With hybrid DFT (HSE06), we obtain for Pb<sub>2</sub>AlTaO<sub>6</sub> (Fm-3m, cubic) (remark: without LO-TO splitting) a highest optical phonon frequency at Γ of 848 cm-1.

With DFT (PBEsol), we obtain for Zr<sub>3</sub>NiO (Cmcm, orthorhombic) (+1% biaxial strain in the (001) plane) a N(E) within ~0.2 eV of E<sub>F</sub> of 0.693 states/eV per atom, an E<sub>strain</sub> of 3.065 meV/atom and a direction-averaged in-plane stress σ<sub>ip</sub> (positive for tension) of 3.062 GPa.

Calculations on Ti<sub>4</sub>GaAlN<sub>2</sub> (P-6m2, hexagonal) with r²SCAN+SOC yield an atomic volume of 13.0 Å^3/atom.

With PET-MAD-S 1.6 (machine-learned potential), we obtain for VNbRh<sub>6</sub> (P4/mmm, tetragonal) (remark: without LO-TO splitting) a highest optical phonon frequency at Γ of 241 cm-1.

Calculations on TiZrW<sub>2</sub>N<sub>4</sub> (Amm2, orthorhombic) with PET-OMAD-S (machine-learned potential) yield a ΔH<sub>f</sub> of -1.15 eV/atom.

Calculations on CsTiO6Cl (P312) with DFT-LDA yield a modulus of rigidity (Hill average) of 27.46 GPa, an isotropic Young's modulus in the Voigt–Reuss–Hill (VRH) scheme of 73.20 GPa, a stiffness matrix element C11 of 169.0 GPa, a stiffness matrix element C12 of 103.2 GPa and a stiffness matrix element C13 of 25.68 GPa.

With DFT (PBEsol), we obtain for Sr<sub>2</sub>SiS<sub>4</sub> (P2<sub>1</sub>/m, monoclinic) a theoretical bandgap of 2.75 eV. When it is measured, the optical gap is 4.35 eV (roughly, the onset of absorption, at an unstated temperature, by diffuse reflectance, on a powder).

Calculations on Ag2ZnSiO4 (Pc) (-1.5% biaxial strain in the (001) plane) with hybrid DFT (HSE06) yield an atomic volume of 13.0 Å^3/atom. Experimentally, unstrained Ag2ZnSiO4 (Pc) has a volume of 12.98 Å³/atom (diffraction).

With DFT (PBEsol), we obtain for MoNi (Pmma, orthorhombic) a N(E) within ~0.2 eV of E<sub>F</sub> of 0.894 states/eV per atom.

With hybrid DFT (HSE06), we obtain for YbMn<sub>2</sub>Sb<sub>2</sub> (P-3m1, trigonal) (remark: not the ground state) an atomic volume of 27.8 Å^3/atom. Measurements on it find a volume of 26.35 Å³/atom (diffraction).

Calculations on Ba<sub>2</sub>GaO<sub>3</sub>Cl (P4/nmm, tetragonal) (on the lattice of Ba2ScO3Cl) with GW (G₀W₀@PBEsol) yield a theoretical bandgap of 2.89 eV.

With MS-B86bl, we obtain for HfTiZnIn (P4mm) (+2.4% biaxial strain in the (001) plane, other dimensions held) a N(E) within ~0.2 eV of E<sub>F</sub> of 1.029 states/eV per atom, an average Fermi velocity of 2.504 10⁵ m/s, an E<sub>strain</sub> of 13.96 meV/atom and a direction-averaged in-plane stress σ<sub>ip</sub> (positive for tension) of 5.111 GPa.